First-principles data

r²SCAN+D3(BJ) gives C$_4$H$_4$As$_8$ (P2$_1$/c, No. 14) (external pressure of 6 GPa) a mean atomic volume of 14.4 Å³ per atom.

M11 predicts that Ag$_2$HfBr$_5$I (I4mm, No. 107) has a calculated E$_g$ (direct) of 7.508 eV and a median optical transition energy of 13.30 eV.

HSE06 predicts that a sheet of Ge2Bi2Se5 (+1% biaxial strain in its plane) (remark: doubtful: the cell may not be fully relaxed) has a calculated energy band gap of 1.00 eV.

LDA gives KMoOsO$_6$ (P312, No. 149) (with the lattice vectors of KCrOsO$_6$) a largest atomic spin magnetic moment of 1.083 μ_B.

PBEsol predicts that AgAlGeS4 (C2) (remark: doubtful: it relaxed to a cell whose proportions differ from the given one's by over 8%) has an absorption edge at α = 10 μm⁻¹ of 2.643 eV, a reflectance R at λ = 589 nm of 24.80 %, a RI at 589 nm of 2.939, an optical extinction coefficient at a wavelength of 589 nm of 0.343, a RI at 193 nm of 2.249 and an optical extinction coefficient at a wavelength of 193 nm of 1.830.

SCAN+rVV10 predicts that MoO$_3$ (P6/mmm, No. 191) has a mean atomic volume of 10.5 Å³ per atom. Experiment gives MoO3 (Pnma) a volume of 12.69 Å³/atom (diffraction).

PBEsol predicts that SnGeSi$_8$ (Imm2, No. 44) (uniaxially strained by +1% along [001]) has an E$_{strained}$ − E$_{unstrained}$ of 0.703 meV per atom and a uniaxial tensile stress (negative in compression) of 1.073 GPa.

HSE06 gives Pb$_4$SSe$_2$Te (C2/m, No. 12) ((001) plane strained biaxially by +1.5%) (remark: doubtful: the step to a band edge, which was taken from another method's bands, may not hold here) a calculated energy band gap of 0.85 eV.

r²SCAN predicts that Hg$_4$STe$_3$ (P$\bar{4}$3m, No. 215) ((001) plane strained biaxially by +0.75%) has a mean atomic volume of 33.2 Å³ per atom.

PBEsol predicts that Fe$_2$Si (P$\bar{6}$2m, No. 189) (external pressure of 6 GPa) has a ΔV/V$_0$ of -4.909 %.

PBEsol gives MnAuCu (I4mm, No. 107) a bulk elastic modulus of 150 GPa.

LDA predicts that CsCl-type CoSi has an average DOS within approximately ±0.2 eV of the Fermi level of 0.992 states/eV per atom, a mean Fermi speed of 2.525 10⁵ m/s, a spin polarization around the Fermi energy of -38.16 % and a largest atomic spin magnetic moment of 0.306 μ_B.

r²SCAN gives Sr$_2$NiAu (P6$_3$/mmc, No. 194) an enthalpy of formation of -0.35 eV per atom.

MACE-MPA-0 (machine-learned potential) gives BaCaPd2Si2 (P4mm) (remark: without LO-TO splitting) a highest optical phonon frequency at Γ of 248 cm⁻¹.

PBEsol gives Sr$_3$AsClBr$_2$ (P4/mmm, No. 123) ((001) plane strained biaxially by +1%) a calculated E$_g$ (direct) of 1.423 eV.

TM gives Sr$_3$PbO$_4$ (Pm$\bar{3}$m, No. 221) a mean atomic volume of 17.3 Å³ per atom.